First-principles data

Calculations on NaZn4As3 (space group R-3m) with r2SCAN yield a V/N of 20 Å3/atom. In the lab, it shows a volume of 20.61 Å³/atom (200 K, diffraction).

Calculations on SmNbO4 (samarium orthoniobate) (space group C2/c, No. 15) with r2SCAN yield a V/N of 13 Å3/atom.